compound & space group & case & theory & formation enthalpy [eV per atom] & expt. \\
\hline
AgAs$_5$Ga$_2$Si$_2$ & Cc & - & r2SCAN & -0.2 & - \\
GeSnTe$_2$ & R3m & - & r²SCAN+rVV10 & -0.2 & - \\
H$_2$Hf$_2$N & P-3m1 & - & PBEsol & -1.1 & - \\
Co5Be3GeSi & R3m & - & r2SCAN & -0.3 & - \\
B19C2N19 & R3m & no spin & HSE06 & -1.2 & - \\
Ir$_2$Rh & Pnma & - & HSE06 & 0.0 & - \\
KSbTe & P21/m & - & r²SCAN+rVV10 & -0.7 & - \\
PdCuBe4 & F-43m & - & r2SCAN & -0.3 & - \\
Bi$_3$Sr & C2/m & - & r2SCAN & -0.4 & - \\
C49 Si$_2$Ti & - & - & r2SCAN & -0.5 & Si2Ti (Fddd): formation enthalpy = -171 kJ/mol (solute-solvent drop calorimetry) \\
GeLi$_2$O$_8$V$_2$ & P-4 & - & r2SCAN & -2.3 & - \\
Zn3InO4 & I-42m & - & r2SCAN & -1.5 & - \\
C$_2$SeTi$_3$ & P6$_3$/mmc & - & r2SCAN & -1.1 & - \\
SbTe$_2$ & P-3m1 & - & rev-vdW-DF2 & 0.0 & - \\
As$_4$Ga$_2$MgSi$_2$ & C2/m & - & r²SCAN+rVV10 & -0.3 & - \\
Al$_3$Cu$_2$Se & R-3m & - & r2SCAN & -0.2 & - \\
InIr$_2$P & Pmmn & - & r2SCAN & -0.5 & - \\
NbSe$_3$Tl & Cmc2$_1$ & - & r²SCAN+rVV10 & -0.7 & - \\
Al$_3$AuLa & I4mm & - & r2SCAN & -0.7 & - \\
LuBiCl6 & Amm2 & - & r2SCAN & -1.8 & - \\
Bi$_2$O$_7$Ti$_2$ & P2$_1$ & - & r²SCANh & -2.4 & - \\
Y2SbTe4 & Cmcm & - & optB86b-vdW & -1.0 & - \\
Hg$_4$Sn$_3$ & R-3m & - & r2SCAN & 0.1 & - \\
K3AgCO3 & P63/mmc & - & r2SCAN & -1.1 & - \\
C14 Be$_2$W & - & - & r2SCAN & -0.3 & - \\
InGa3 & Pm-3m & - & rev-vdW-DF2 & 0.0 & - \\
MgNb$_2$O$_{12}$Ti$_2$Zn$_2$ & R-3 & - & HSE06 & -2.6 & - \\
K4ZnSeS2 & P21 & - & HSE06 & -1.1 & - \\
Al$_4$As$_3$Ga$_2$Sb$_3$ & C2 & - & r²SCAN+rVV10 & -0.4 & - \\
Nb3Au & Pm-3n & - & r2SCAN & -0.1 & - \\
AlGe$_2$Y$_2$ & P4/mbm & - & r2SCAN & -0.8 & - \\
CMnN$_2$ & R-3m & - & r2SCAN & -0.3 & - \\